Q: What does PET-OMat-S (machine-learned potential) give for CuAl5 (Pmmn, orthorhombic)?
A: The atomic volume is 15.7 Å^3/atom.

Q: What does r2SCAN give for V3Sb7 (Im-3m, cubic)?
A: The electronic density of states near the Fermi level (within about 0.4 eV) is 0.781 states/eV per atom.

Task: estimate the PET-OMAD-S (machine-learned potential) result for MgZnSe2 (R3m).
Answer: isotropic shear modulus μ (Hill approximation) 18.88 GPa, isotropic Young's modulus in the Voigt–Reuss–Hill (VRH) scheme 50.59 GPa, second-order elastic constant C11 82.54 GPa, second-order elastic constant C12 39.11 GPa, second-order elastic constant C13 34.53 GPa and second-order elastic constant C33 92.44 GPa

Task: estimate the PBE result for GeSi4C5 (I-4m2).
Answer: harmonic average of the effective mass of holes over crystal directions 0.471 m_e

Task: estimate the rev-vdW-DF2 result for AgCuIn2 (P4mm, tetragonal).
Answer: unit cell dimension a 3.216 angstrom, lattice constant c 7.720 angstrom, volumetric mass density 8.342 g/cm3 and mean NN distance 2.808 angstrom

Task: estimate the PBEsol result for Cd2V2O7 (cadmium pyrovanadate) (C2/m, monoclinic) (-3.6% (001) biaxial strain).
Answer: energy relative to the unstrained structure 9.784 meV atom⁻¹ and mean in-plane stress σ∥ (positive = tensile) -2.929 GPa

Task: estimate the vdW-DF-cx result for SnSTe (P3m1, trigonal) (external pressure of 4 GPa).
Answer: atomic volume 24.1 Å^3/atom

Q: What does CHGNet 0.3.0 (machine-learned potential) give for ordered Mg0.75Cd0.25 (Pm-3m, cubic) (uniaxial strain ∥ [001]: +2.4%, transverse dimensions constant)?
A: The energy relative to the unstrained structure is 1.474 meV atom⁻¹ and the uniaxial stress (tension positive) is 0.910 GPa.

Task: estimate the PBE result for Au2CuSn3 (Cmc2_1, orthorhombic) (+1% (001) biaxial strain).
Answer: longest Au bond length in the first coordination shell 3.037 angstrom and ε⊥ (normal to the (001) plane) -0.620 %

Task: estimate the r2SCAN result for D022 vanadium trialuminide (+3.6% (001) biaxial strain).
Answer: lowest zone-center optical phonon frequency (negative if imaginary) 213.5 cm⁻¹

Task: estimate the MACE-MPA-0 (machine-learned potential) result for AgZn2InSe4 (Cm, monoclinic).
Answer: lowest zone-center optical phonon frequency (negative if imaginary) 28.92 cm⁻¹

Q: What does PBE give for PtNi3 (C2/m) (+2% uniaxial strain along [010])?
A: The theoretical VBM–CBM gap is 0.00 eV.

Task: estimate the PBEsol result for Co3Cu4Pt (P3m1, trigonal).
Answer: electronic density of states near the Fermi level (within about 0.2 eV) 0.646 states/eV per atom, spin polarization around the Fermi energy -48.74 % and largest atomic spin magnetic moment 1.640 μB

Q: What does PBEsol give for Cs2Tl2Br3Cl3 (Fmm2, orthorhombic) (ε_[010] = -1.6%, uniaxial) (remark: doubtful: the gap is so narrow that the bands may be inverted)?
A: The average electron effective mass is 0.21 m_e.

Q: What does PBEsol give for Sc2In3AlN6 (Amm2, orthorhombic) (ε_[010] = -1.5%, uniaxial)?
A: The average electron effective mass is 0.19 m_e.

Task: estimate the MACE-MPA-0 (machine-learned potential) result for L11 CoPt (R-3m).
Answer: atomic volume 13.7 Å^3/atom
In experiments on CoPt (P4/mmm), the volume is 13.34 Å³/atom (diffraction).